First-principles data

According to vdW-DF3-opt2, Sb8S3 (#166) has a net spin moment of 0.00 μB/atom.
According to r²SCAN, the (100) surface of Zr3Zn11 (Immm) has a surface energy γ of 1.57 J/m2.
According to HSE, Mg2Sn2AsP3 (#5) has a calculated E_gap of 1.92 eV.
At the r2SCAN+DMFT at 600 K with a fixed double counting level, Fe6Ga2Al (#12) (double counting: fixed, bands: r2scan, kelvin: 600) shows a spectral weight on magnetic ions normalised to the total at the poorer edge of the DMFT energy gap, assigned 0 if there is no gap or a broad band sets it of 0.00 %.
According to r²SCAN, a Zr2Ir(312) slab (#140) has a work function of 3.82 eV.
According to derived from diffusion Monte Carlo on cohesion (with LDA's fixed nodes) and from the RPA on formation and cohesion (on r2SCAN's orbitals), Ba6N3Br2F (P-3m1) has an amount by which the random phase approximation underestimates the cohesive energy of 0.18 eV atom⁻¹.
At the r²SCAN level, Li_i in perovskite SrBiO3 shows a volume occupied by a single inserted Li atom of 11.4 Å3 and a M_tot(host cell + one Li atom) − M_tot(host cell) of 0.00 μB.
At the r2SCAN+DMFT at 600 K level, Mg4Mo2O9 (#15) shows a spectral weight on magnetic ions normalised to the total at the poorer edge of the DMFT energy gap, assigned 0 if there is no gap or a broad band sets it of 72 %.
According to r²SCAN, Rb8Co3O8 (#12) has a formation energy from the elements of -1.40 eV atom⁻¹.
At the HSE level, CsSrH3 (#221) shows a calculated direct band gap of 3.85 eV.
According to r²SCAN, a Pr3Ge2Si2(001) slab (#71) has a work function of 2.45 eV.
According to r2SCAN+U, ZnCrO(PO4) (#15) has a net spin moment of 0.00 μB/atom.
At the the RPA on the volume (on PBEsol's orbitals) level, sodium peroxide (#189) shows a V0 (RPA) of 12.34 A^3/atom. Experiment gives Na2O2 (P-62m) a volume of 12.48 Å³/atom (diffraction).
At the GGA-PBEsol level, Sc6Ni2Si (#71) (species: H2, start: crystal) shows a gravimetric H2 uptake in the first step of 0.16 %.
According to spin-polarised G₀W₀@HSE06, Mg2MnF6 (#162) (start: HSE06) has an energy of the lowest unoccupied d state relative to the CBM (G0W0 on HSE06) of 2.39 eV.
At the r²SCAN level, Ni3Rh4 (#139) (remark: the magnetic order is undecided) shows a net spin moment of 0.85 μB/atom.